{"compound": "Sc(H2PO4)3", "space_group": "R3c", "method": "r2SCAN meta-GGA", "V/N [Å^3/atom]": 12}
{"compound": "rhombohedral Y2N", "space_group": "R-3m", "method": "r²SCAN+rVV10", "V/N [Å^3/atom]": 21}
{"compound": "monoclinic bismuth niobate (BiNbO4)", "space_group": "C2", "method": "r2SCAN meta-GGA", "V/N [Å^3/atom]": 15, "lab value": "BiNbO4 (P-1): volume = 13.55 Å³/atom (diffraction)"}
{"compound": "YRh6Zn5", "space_group": "Immm", "method": "r2SCAN meta-GGA", "V/N [Å^3/atom]": 14}
{"compound": "Ti6TaPt5", "space_group": "P2/m", "method": "r2SCAN meta-GGA", "V/N [Å^3/atom]": 16}
{"compound": "monoclinic Mn3Pa2O8", "space_group": "C2/m", "method": "r²SCAN+U", "V/N [Å^3/atom]": 13}
{"compound": "monoclinic Sc2IrSi", "space_group": "P2_1/m", "method": "r2SCAN meta-GGA", "V/N [Å^3/atom]": 18}
{"compound": "orthorhombic CaGa", "space_group": "Cmcm", "method": "r2SCAN meta-GGA", "V/N [Å^3/atom]": 26}